* ceria (CeO2), [001], [110] shear strain component = +4.5%: r2SCAN calculated lowest direct bandgap 2.296 eV [expt.: unstrained CeO2 (cubic fluorite, Fm-3m): smallest direct gap = 3.27 eV (powder, UV-vis absorption)]
* rhombohedral CuLuS2 [R-3m, rhombohedral]: CAM-B3LYP calculated lowest direct bandgap 5.815 eV
* orthorhombic Sr3PbO4 [Amm2, orthorhombic], +3% (100) biaxial strain: HSE06 calculated lowest direct bandgap 2.822 eV
* monoclinic Cu2CdSiSe3Te [Cm, monoclinic]: HSE06 calculated lowest direct bandgap 1.395 eV
* trigonal Na2CdSe2 [P3m1, trigonal]: HSE06 calculated lowest direct bandgap 1.486 eV
* MgZnPbSnS4 [P2/m], +2.4% uniaxial strain along [010]: r2SCAN+rVV10 (remark: doubtful: the gap is so narrow that the bands may be crossed or inverted) calculated lowest direct bandgap 0.272 eV
* orthorhombic GaAlB2P4 [Amm2, orthorhombic]: HSEsol calculated lowest direct bandgap 1.425 eV
* 4H-ZnS [P63mc, hexagonal], ε_[11-20] = -2%, uniaxial: HSE06 calculated lowest direct bandgap 3.376 eV [expt.: unstrained ZnS (4H, P63mc): band gap = 3.85 eV]
* K2ThPbSeS3 [Pm]: DD-r2SCANH+SOC calculated lowest direct bandgap 3.345 eV
* monoclinic Mg2ZnHg3Se3Te3 [Cm, monoclinic]: TASK calculated lowest direct bandgap 1.237 eV
* Ga2Ge2O7 [C2/m]: SCAN0 calculated lowest direct bandgap 5.685 eV
* anti-K2NiF4-type Ca4Bi2O, [100], [001] shear strain component = +4.5%: PBEsol+D3(BJ) calculated lowest direct bandgap 0.933 eV
* rhombohedral B2AsSb [R3m, rhombohedral], biaxially strained by +2.4% in the (0001) plane, cell otherwise fixed: sX-LDA calculated lowest direct bandgap 1.320 eV
* orthorhombic CsRbNa2Ti2O6 [Amm2, orthorhombic], ε_[100] = +3.6%, uniaxial: HSE06 calculated lowest direct bandgap 5.273 eV
* orthorhombic ScAl3Si2O10 [Pnn2, orthorhombic]: PBEsol calculated lowest direct bandgap 4.929 eV
* monoclinic KY2NbO6 [C2/m, monoclinic]: DD-RSH-CAM calculated lowest direct bandgap 7.021 eV